First-principles data

CrPS4 (C2/m) by hybrid DFT (HSE06) => theoretical Eg 2.02 eV [measured: optical gap 1.4 eV (optical absorption edge)]
SnMoS4 (P2/m) by SevenNet-0 (machine-learned potential) (remark: doubtful: it includes the strain energy of another functional's geometry) => formation energy per atom -0.46 eV atom⁻¹
Ga₄N (Pm3̄m, cubic) by DFT-PBE => ρ 5.821 g/cc, mean nearest-neighbour distance 2.367 Å, a 4.372 Å, average first-shell bond length around the Ga site 2.789 Å
ordered Zr₀.₅Ti₀.₅O₂ (I4̄m2, tetragonal), (001) plane strained biaxially by +4.5% by hybrid DFT (HSE06) => theoretical lowest direct band-gap energy E_dir 3.705 eV [measured: unstrained Zr0.5Ti0.5O2 (alloy, Pbcn): band gap 3.65 eV (diffuse reflectance at room temperature)]
YLuSi₂O₇ (C2/m, monoclinic), (100) plane strained biaxially by -1.5% by DFT-PBEsol => average volume per atom 12.6 Å³/atom
MnP-type chromium phosphide (Pnma, orthorhombic) by AM05 => average DOS within approximately ±0.2 eV of the Fermi level 0.887 states/eV per atom
NbSSe (P3m1, trigonal) by PBE+D3(BJ) => average volume per atom 19.5 Å³/atom
In3AlN4 (Cm) by DFT (LDA) => average volume per atom 13.9 Å³/atom